hcp Au: theory against experiment

Lattice constant c. Calculations give 4.805 Å with DFT-PBEsol, 4.847 Å with DFT (r2SCAN) and 4.902 Å with DFT-PBE. Experiment gives 4.88 Å (diffraction).

Volume. Calculations give 18.69 Å³/atom with BEEF-vdW, 17.17 Å³/atom with WC, 17.41 Å³/atom with r2SCAN+SOC, 16.96 Å³/atom with PET-OMAD-S (machine-learned potential), 16.86 Å³/atom with DFT (LDA), 17.57 Å³/atom with hybrid DFT (HSE06), 17.03 Å³/atom with DFT-PBEsol, 17.52 Å³/atom with HISS, 17.35 Å³/atom with PBE+D4, 18.15 Å³/atom with r2SCAN-L, 18.01 Å³/atom with DFT-PBE, 17.57 Å³/atom with rSCAN, 17.19 Å³/atom with PBE+D3 and 17.26 Å³/atom with r2SCAN+rVV10. In the lab it is 17.77 Å³/atom (diffraction).

Lattice constant a. Calculations give 2.913 Å with DFT-PBE, 2.896 Å with DFT (r2SCAN) and 2.86 Å with DFT-PBEsol. Measurements give 2.9 Å (diffraction).